Calculated properties

According to mBEEF, Zr5TaSi4 (P4/m) has an electronic DOS in a window of about ±0.4 eV centered on the Fermi energy of 0.600 states/eV per atom. At the GGA-PBEsol level, In substituting for Ge in ThGe (Fm-3m) (1 in 16) shows a substitution energy of 1.75 eV. According to HSE, Cu1 F6 Ge1 (P-1) (remark: doubtful) has a calculated largest energy gap near the Fermi level of 4.591 eV. At the MACE-MPA-0 (machine-learned potential) level, alpha-cristobalite GeO2 (P41212) shows an enthalpy of formation of -1.79 eV atom⁻¹. Experiment gives GeO2 (hexagonal, P3121) a formation enthalpy of -537.6 kJ/mol. According to GGA-PBEsol, a (010)-oriented surface of Al2 Ga1 In1 P2 Sb2 (Cm) (4.1 Å thick film) has an ionisation energy of 5.35 eV. At the HSE level, a (100)-oriented surface of WRuNi<sub>2</sub> intermetallic (I-4m2) (3.7 Å thick film) shows a calculated VBM–CBM gap of 0.00 eV. At the r²SCAN level, a neutral gold-on-calcium antisite defect (Au<sub>Ca</sub>) in ordered Ba<sub>0.5</sub>Ca<sub>0.5</sub>Au (Fm-3m) (simulation box of 32 atoms) shows an electronic DOS in a window of about ±0.4 eV centered on the Fermi energy of 0.589 states/eV per atom. At the r2SCAN+D3(BJ) level, a sheet of VNICl3 (P-1) (2 layers) shows an ionisation energy of 6.84 eV. At the SevenNet-l3i5 (machine-learned potential) level, ordered PtS<sub>0.5</sub>Te<sub>1.5</sub> (C2/m) (remark: doubtful: it includes the strain energy of another functional's geometry) shows an enthalpy of formation of -0.36 eV atom⁻¹. According to optB88-vdW, a (100)-oriented surface of CaIrNiP<sub>2</sub> (calcium iridium nickel phosphide) (I-4m2) (7.9 Å thick film) has an electronic DOS in a window of about ±0.2 eV centered on the Fermi energy of 0.461 states/eV per atom. At the r²SCAN level, S1 Se1 Te1 Zn3 (Cc) shows a reciprocal of the direction-averaged inverse hole effective mass of 0.335 m_e and a mixing energy relative to Zn<sub>3</sub>SSe<sub>2</sub> and Zn<sub>3</sub>STe<sub>2</sub> in the Cc structure of 9.033 meV atom⁻¹. At the GGA-PBEsol level, a (100)-oriented surface of SrPtAuAl<sub>5</sub> intermetallic (Imm2) (4.1 Å thick film) shows a workfunction of 3.77 eV. According to DFT-LDA, CsRbO (R3m) (remark: doubtful: it relaxed to a cell whose proportions differ from the given one's by over 8%) has an elastic modulus C<sub>44</sub> of 6.47 GPa and a VRH Poisson's ratio of 0.307. At the HSE level, a phosphorus substitutional on selenium (P<sub>Se</sub>) in ordered ScSe<sub>0.5</sub>S<sub>0.5</sub> (P6<sub>3</sub>/mmc) (1-in-8 replacement) shows a substitution energy of 0.22 eV. At the HSE level, Ag3 Al4 Co4 Cu1 Ni4 (Immm) (remark: doubtful: it relaxed to a cell whose proportions differ from the given one's by over 8%) shows an electronic DOS in a window of about ±0.4 eV centered on the Fermi energy of 0.321 states/eV per atom, a spin polarization around the Fermi energy of -5.43 %, a maximum local spin moment of 1.943 μB and a mixing energy relative to AlCoNiCu and AlCoNiAg in the Pmmm structure of 4.339 meV atom⁻¹. According to SOGGA, a neutral helium interstitial defect (He<sub>i</sub>) in As2 Cu1 Mg2 O8 (P-1) (simulation box of 26 atoms) has a calculated energy gap between occupied and unoccupied states of 0.787 eV. According to RS-DDH, an yttrium substitutional on thorium (Y<sub>Th</sub>) in ThFeH<sub>6</sub> (thorium iron hydride) (R-3m) (1-in-4 replacement) has a calculated largest energy gap near the Fermi level of 1.158 eV, a calculated energy gap between occupied and unoccupied states of 0.000 eV, a cell spin magnetic moment of 1 μB and a maximum local spin moment of 0.458 μB. According to PET-OMAD-S (machine-learned potential), MgPb<sub>7</sub>S<sub>8</sub> (magnesium lead sulfide) (C2/m) has an enthalpy of formation of -0.65 eV atom⁻¹. According to r²SCAN, an yttrium substitutional on strontium (Y<sub>Sr</sub>) (site 1 of 2) in Sr<sub>2</sub>Bi<sub>2</sub>O<sub>7</sub> (strontium bismuth oxide) (Imma) (1-in-8 replacement) has a lattice constant a of 7.785 Å, a b-axis lattice constant of 10.85 Å, a c-axis length of 7.859 Å, an average nearest-neighbor distance at the 8-coordinate dopant site of 2.494 Å and a lattice volume change on a per-atom basis of -0.412 %. At the DFT-LDA level, HfZr<sub>2</sub>TiO<sub>8</sub> (hafnium zirconium titanium oxide) (C222) (remark: doubtful: it includes the strain energy of another functional's geometry) shows an enthalpy of formation of -3.71 eV atom⁻¹. At the rSCAN level, ZrW2O8 (C2/m) (remark: doubtful) shows a reciprocal of the direction-averaged inverse hole effective mass of 3.326 m_e. At the MS0 level, an aluminum substitutional on germanium (Al<sub>Ge</sub>) (site 2 of 3) in Sr<sub>2</sub>Pd<sub>3</sub>InGe<sub>4</sub> (strontium palladium indium germanide) (C222) (1-in-12 replacement) shows an electronic DOS in a window of about ±0.4 eV centered on the Fermi energy of 0.410 states/eV per atom. At the GW (G₀W₀@r2SCAN) level, KLaS<sub>2</sub> (potassium lanthanum sulfide) (R-3m) shows a calculated VBM–CBM gap of 3.89 eV. Experiment gives KLaS2 (R-3m) an optical gap of 3.82 eV (at room temperature, from the photoluminescence excitation spectrum, on a lightly Eu-doped single crystal). At the r²SCAN level, a (010)-oriented surface of Sb5 Se1 Y6 (C2/m) (19.2 Å thick film) shows a mean nearest-neighbor separation of 3.018 Å, a film thickness (nucleus to nucleus) of 17.71 Å and a shortest interatomic distance d<sub>min</sub> of 2.848 Å. According to r²SCAN, a (11-20)-oriented surface of LiNbO3-type MgSnO<sub>3</sub> (7.9 Å thick film) has a specific surface energy of 1.79 J/m^2. At the r²SCAN level, a carbon substitutional on boron (C<sub>B</sub>) in AlB2-type ScB<sub>2</sub> (P6/mmm) (1-in-16 replacement) shows a lattice constant a of 3.117 Å, a c-axis length of 3.529 Å, an average nearest-neighbor distance at the 3-coordinate dopant site of 1.770 Å and a lattice volume change on a per-atom basis of -1.548 %. According to DFT-LDA, a (110)-cut slab of MgNbCo<sub>2</sub> intermetallic (ca. 11 Å thick) has a workfunction of 4.48 eV. According to PET-OMAD-S (machine-learned potential), B1 Ga2 In1 P4 (Pm) has a polycrystalline transverse sound velocity of 3.320 km/s and a Θ<sub>D</sub> (elastic) of 413.8 K. According to r²SCAN, a (101)-oriented surface of CaWO<sub>4</sub> (calcium tungsten oxide) (I4<sub>1</sub>/a) (4.7 Å thick film) has a specific surface energy of 0.57 J/m^2. At the r²SCAN level, the (110) surface of Ta5Ru (C2/m) (9.2 Å film) shows a calculated VBM–CBM gap of 0.00 eV. According to r²SCAN, Al3 Co1 Ir2 Rh3 Ti3 (Imm2) has a polycrystalline transverse sound velocity of 3.364 km/s and a Θ<sub>D</sub> (elastic) of 465.6 K. According to r²SCAN, a (100)-oriented surface of BaAu<sub>2</sub>InSn intermetallic (I-4m2) (4.6 Å thick film) (remark: doubtful) has an electronic DOS in a window of about ±0.2 eV centered on the Fermi energy of 0.584 states/eV per atom.